Computed values

Crystal  Symmetry  System  Functional  Remark  Result  observed
SnSe (tin(II) selenide)  -  2D sheet, +2.4% equibiaxial in-plane strain  DFT-PBEsol  -  calculated band gap 1.1 eV  -
InGa3Al2P6  Cm, No. 8  -  DFT-PBE  -  average electron effective mass 0.13 m_0  -
Cu3Ag3Sn2  P4mm, No. 99  at a pressure of 10 GPa  r2SCAN+D3(BJ)  -  density of electronic states g(E) within roughly 0.2 eV on either side of the Fermi level 0.268 states/eV per atom  -
AgLiCl2  R-3m, No. 166  uniaxial strain ∥ [0001]: -1%  DFT-PBEsol  without LO-TO splitting  highest optical phonon frequency at Γ 277 cm⁻¹  -
L10 NiFe  P4/mmm, No. 123  under biaxial strain of +3% in the (100) plane, other dimensions fixed  DFT-PBEsol  -  lowest zone-center optical phonon frequency (negative if imaginary) 185.9 cm⁻¹  -
Mg3ZnO4  R-3m, No. 166  -  DFT-PBEsol  -  E_f -2.4 eV per atom  -
ZrTi3O8  Pmmm, No. 47  -  revPBE  doubtful: it includes the strain energy of another functional's geometry  E_f -2.9 eV per atom  -
BiSbO4 (bismuth antimonate)  P-4m2, No. 115  at a pressure of 5 GPa  DFT (r2SCAN)  -  atomic volume 12 Å³/atom  BiSbO4 (C2/c) at ambient pressure: volume = 12.86 Å³/atom (293 K, diffraction)
Ga4N3Sb  P3m1  at 2 GPa  SevenNet-0 (machine-learned potential)  -  atomic volume 15 Å³/atom  -
Al4Se3S  P3m1, No. 156  at the lattice parameters of Ga4Se3S  SevenNet-0+D3(BJ) (machine-learned potential)  -  lowest zone-center optical phonon frequency (negative if imaginary) 21.42 cm⁻¹  -
Sn5CdO6  Cm, No. 8  -  DFT-PBEsol  -  E_f -1.2 eV per atom  -
CoPdMn  P-3m1, No. 164  -  DFT (r2SCAN)  not the ground state  density of electronic states g(E) within roughly 0.2 eV on either side of the Fermi level 0.845 states/eV per atom; DOS spin polarization near E_F -48.76 %; highest spin moment of any atom 3.836 Bohr magnetons  -